Calculated properties

| formula | space group | system | method | remark | result | experiment |
|---|---|---|---|---|---|---|
| BeCdTe$_{3}$Zn(11$\bar{2}$0) surface | #156 | 8.5 Å thick | hybrid DFT (HSE06) | - | calculated min. direct gap 2.700 eV | - |
| Pt$_{3}$V$_{2}$Zn(110) surface | #123 | 3.8 Å thick | BEEF-vdW | - | DOS near E$_{F}$ (about ±0.2 eV) 1.204 states/eV per atom | - |
| Ta3NbV2N3 | P1 | - | DFT (r2SCAN) | - | calculated energy band gap 0.00 eV | - |
| Pt$_{2}$Te | #194 | - | PET-OMat-S (machine-learned potential) | - | cell volume per atom 19.9 A^3/atom | - |
| Co$_{4}$IrTi | #216 | Cu$_\text{Co}$ defect, substituted fraction x = 1/16 | hybrid DFT (HSE06) | - | DOS near E$_{F}$ (about ±0.4 eV) 0.384 states/eV per atom; spin polarization near E$_{F}$ -2.85 %; net spin magnetic moment per cell 32.91 μ_B; maximum spin magnetic moment on a single atom 2.249 μ_B | - |
| Mg3Y3RhCuZn | P3 | Zr substituting for Y, 1 in 9 | r2SCAN+SOC | - | DOS near E$_{F}$ (about ±0.4 eV) 0.738 states/eV per atom | - |
| Ca$_{4}$FeO$_{5}$(100) surface | #87 | 7.3 Å thick | PBEsol+DMFT | - | largest paramagnetic-state d-shell local moment at long times 3.863 μ_B; highest instantaneous on-site magnetic moment of the d electrons 3.882 μ_B | - |
| Pt4NiAg | P4/mmm | - | MACE-MPA-0 (machine-learned potential) | - | cell volume per atom 15.2 A^3/atom | - |
| CoIr | #164 | - | DFT (r2SCAN) | - | cell volume per atom 12.8 A^3/atom | - |
| CaV2Ga4 | I4/mmm | (101) surface, 8.1 Å film | rMS-RPBEl | doubtful: it includes the strain energy of another functional's geometry | surface formation energy 1.45 J/m2 | - |
| Cd$_{2}$Cs$_{2}$Po$_{2}$S(010) surface | #12 | 11.8 Å thick | hybrid DFT (HSE06) | - | calculated min. direct gap 2.092 eV | - |
| AuS$_{4}$V$_{2}$(110) surface | #44 | 9.2 Å thick | r2SCAN+SOC | - | work function Φ 4.84 eV | - |
| Nb2Se | - | (100) film, about 14 Å thick, with Sb for the outermost Nb | DFT (r2SCAN) | - | work function Φ 4.19 eV | - |
| LuWO4 | P2/c | (010) surface, 5.5 Å film | HSE03 | - | DOS near E$_{F}$ (about ±0.2 eV) 0.508 states/eV per atom | - |
| PdScSi(001) surface | #62 | 3.7 Å thick | r2SCAN+SOC | - | calculated energy band gap 0.00 eV | bulk PdScSi (Pnma): band gap = 0 eV (a metal, no gap) |
| CSc$_{6}$Si$_{2}$(111) surface | #225 | 15.0 Å thick | DFT (r2SCAN) | - | mean distance to the closest neighbouring atom 2.374 Å; slab thickness between the outermost nuclei 12.80 Å; minimum atomic pair distance r$_{min}$ 2.172 Å | - |
| Y2Sc4InGaC2 | I4/mmm | - | DFT (PBEsol) | - | heat of formation -0.64 eV per atom | - |
| rhombohedral BaBiO3 | R-3 | Li substituting for Bi (site 1 of 2), 1 in 6 | DFT (r2SCAN) | - | ΔE$_{sub}$ -0.10 eV | - |
| In$_{4}$SbTe$_{3}$(100) surface | #139 | 6.1 Å thick | r2SCAN+SOC | doubtful: it includes the strain energy of another functional's geometry | surface formation energy 0.17 J/m2 | - |
| RhP3 | Im-3 | neutral P vacancy, 32-atom cell, Rh-rich | hybrid DFT (HSE06) | doubtful: it includes the strain energy of another functional's geometry | formation enthalpy 3.02 eV | - |
| Ag$_{3}$W$_{5}$(100) surface | #71 | 8.3 Å thick | rev-vdW-DF2 | - | DOS near E$_{F}$ (about ±0.2 eV) 0.828 states/eV per atom | - |
| B$_{4}$MoV$_{2}$(100) surface | #71 | 6.0 Å thick | hybrid DFT (HSE06) | - | work function Φ 4.64 eV | - |
| BiO$_{4}$Ru(001) surface | #14 | 7.3 Å thick | DFT (r2SCAN) | - | surface formation energy 0.64 J/m2 | - |
| AlTi$_{2}$ | - | thin (010)-oriented layer, about 9 Å thick, with indium in place of the outermost aluminum | DFT (LDA) | - | net magnetic moment μ 0.00 μB per atom | - |